DFT results

Formula & Space group & Case & Functional & Atomic volume [Å³/atom] & expt. \\
\hline
FePtNi$_2$ & #10 & - & SevenNet-0 (machine-learned potential) & 12.4 & - \\
Zr$_2$TiN$_3$ & #10 & - & PET-MAD-S 1.6 (machine-learned potential) & 11.4 & - \\
LiCr$_2$InF$_8$ & #97 & -2.4% biaxial strain in the (001) plane & CHGNet 0.3.0 (machine-learned potential) & 12.0 & - \\
TiSi$_5$C$_6$ & #146 & - & PET-OMAD-S (machine-learned potential) & 10.8 & - \\
rock-salt SiC & - & - & PBEsol & 8.2 & SiC (R3m): volume = 10.35 Å³/atom (diffraction) \\
GeSi$_{11}$ & #25 & - & PBEsol & 20.3 & - \\
ZnSiO$_3$ & #155 & - & PBE & 9.1 & ZnSiO3 (C2/c): volume = 11.05 Å³/atom (diffraction) \\
FeCo$_2$Ni & #123 & -1% biaxial strain in the (100) plane & PBEsol & 10.5 & - \\
Ti$_4$CN$_3$ & #12 & -2% biaxial strain in the (010) plane & GFN1-xTB (tight binding) & 9.2 & - \\
MgHgSe$_2$ & #166 & - & PBEsol & 21.9 & - \\
NaPb & #123 & - & PBEsol & 27.7 & NaPb (I41/acd): volume = 31.04 Å³/atom (diffraction) \\
Ni$_2$InSb & #31 & +1% uniaxial strain along [100] & PET-OMat-S (machine-learned potential) & 16.9 & - \\